Calculated properties

crystal	space group	functional	atomic volume [Å3/atom]	experiment
VO₂F (vanadium dioxide fluoride)	No. 12	r2SCAN	13	-
Hf₄N₅	No. 12	r2SCAN	13	-
sinhalite (MgAlBO₄)	-	r2SCAN	9	volume 8.66 Å³/atom (diffraction)
BaZnO₂ (barium zinc oxide)	No. 63	r2SCAN	15	BaZnO2 (P3121): volume 17.00 Å³/atom (diffraction)
BaPbLaF₇	No. 44	r2SCAN	16	-
Zn₂SbI	No. 115	r2SCAN+rVV10	30	-
ScIn	No. 123	LDA	21	-
YZnSi	No. 194	r2SCAN+rVV10	19	-
Ba₂SrW₂O₉	No. 2	PBEsol	16	-
CuSe (cupric selenide)	No. 187	r2SCAN+rVV10	20	CuSe (P63/mmc): volume 19.31 Å³/atom (diffraction)
Ca₄Ga₂As₂S₃	No. 164	r2SCAN	23	-
BaMg₄Pt	No. 63	r2SCAN+rVV10	26	-
Lu₄Nb₃O₁₂(AsO₄)	No. 5	r2SCAN	12	-
LiCu₂(BF₄)F₄	No. 14	r2SCAN+rVV10	11	-
KNaSc₂O₄	No. 166	PBEsol	12	-
AgHg₃Te₃I	No. 8	HSE06+D3	34	-
Tl₂BaS₂	No. 166	r2SCAN	32	-
Li₁₁BiO₇	No. 15	r2SCAN	9	-
RhSi	Pnma	r2SCAN	14	RhSi (P21/c): volume 13.04 Å³/atom (diffraction)
Mg₄Rh₃P	No. 229	r2SCAN	15	-
Li6NBr2F	Fm-3m	r2SCAN+D4	14	-
ReRh	No. 187	r2SCAN	14	-
LiSbSCl₂	No. 63	r2SCAN+rVV10	22	-
La3PSe3	Pm-3m	r2SCAN+rVV10	31	-
Ta₃Al₅C₂	No. 164	r2SCAN	15	-
Ho2ZnTiO6	P21/c	PBEsol	11	-
KTe₃	No. 12	r2SCAN+rVV10	41	-
Cs2AuSn2	C2/c	r2SCAN	39	-
Zr3Mo3GeP2	P-62m	r2SCAN	17	-
LiSnSb	F-43m	PBE	25	-
RhNbTe₂	No. 64	r2SCAN+rVV10	24	-
BaMg₅In₂Te	No. 139	r2SCAN+rVV10	28	-